Computed values

Task: estimate the PW91 result for an isolated sheet of Sb2SeTe2 (R3m) (1 monolayer).
Answer: calculated band gap 0.87 eV
Experiment gives bulk Sb2SeTe2 (alloy, R-3m) a band gap of 0.42 eV (98 K, FTIR).

Q: What does r2SCAN give for the (100) surface of Y2AlSi2 (Immm) (6.1 Å thin film) (remark: doubtful)?
A: The N(E) within ~0.2 eV of EF is 0.607 states/eV per atom.

Task: estimate the PBEsol result for the (11-20) surface of AlNb2 (P6_3/mmc) (9.3 Å thin film).
Answer: surface formation energy 2.20 J m-2

Q: What does PBEsol give for NbSiAs (P4/nmm)?
A: The N(E) within ~0.4 eV of EF is 0.235 states/eV per atom.

Task: estimate the PBE result for the (111) surface of fcc Cu (16.4 Å thin film).
Answer: electron work function 4.88 eV
Measurements on it find a work function of 4.94 eV (fcc, single crystal, (111) face, photoemission).

Q: What does HSE06@PBE give for AgGaSeTe (Cc)?
A: The calculated smallest valence-to-conduction band gap at the same k-point is 1.118 eV.

Task: estimate the r2SCAN result for PtNiSi2 (Pmn2_1).
Answer: N(E) within ~0.4 eV of EF 0.251 states/eV per atom

Q: What does HSE06@PBE give for the (100) surface of Ag3Cl2Br (Immm) (8.0 Å thin film)?
A: The ionization energy is 6.90 eV.

Q: What does PBE+D2 give for Zn2SSe (P-4m2)?
A: The calculated widest band gap in the vicinity of the Fermi level is 1.470 eV and the calculated occupied-unoccupied gap is 1.470 eV.

Q: What does LAK give for FeCoPtNi9 (P3m1)?
A: The N(E) within ~0.4 eV of EF is 0.761 states/eV per atom, the spin polarization P close to the Fermi level is -63.20 % and the largest on-site spin moment is 3.273 Bohr magnetons.

Q: What does LDA give for the (11-20) surface of In5P4As (R3m) (4.2 Å thin film)?
A: The ionization energy is 5.50 eV.

Task: estimate the LDA result for the (11-20) surface of NiPt (R-3m) (9.4 Å thin film) (remark: doubtful: it includes the strain energy of another functional's geometry).
Answer: surface formation energy 2.88 J m-2